Simulation summary

[DFT-PBEsol] PbCd5Te2S4 (space group No. 1): volume = 28.7 Å³/atom
[DFT-r2SCAN] Nb2O5 (space group No. 12), uniaxially strained by +2% along [001]: volume = 17.6 Å³/atom; vs experimental value: unstrained Nb2O5 (C2/m): volume = 14.64 Å³/atom (diffraction)
[AM05] MgSe2 (space group No. 166), biaxially strained by +1.2% in the (0001) plane: volume = 25.2 Å³/atom
[r2SCAN+rVV10] TiNi4 (space group No. 87): volume = 11.2 Å³/atom
[DFT-r2SCAN] AgMgBi (space group No. 12): volume = 25.0 Å³/atom
[r2SCAN+SOC] ZnSnAs2 (space group No. 160): volume = 25.3 Å³/atom; vs experimental value: ZnSnAs2 (I-42d): volume = 25.04 Å³/atom (diffraction)
[r2SCAN+SOC] SrZn2 (space group No. 141): volume = 25.3 Å³/atom; vs experimental value: SrZn2 (Imma): volume = 24.28 Å³/atom (diffraction)
[DFT-r2SCAN] ordered Cd0.25Zn0.75Se0.75Te0.25 (space group No. 8): volume = 25.6 Å³/atom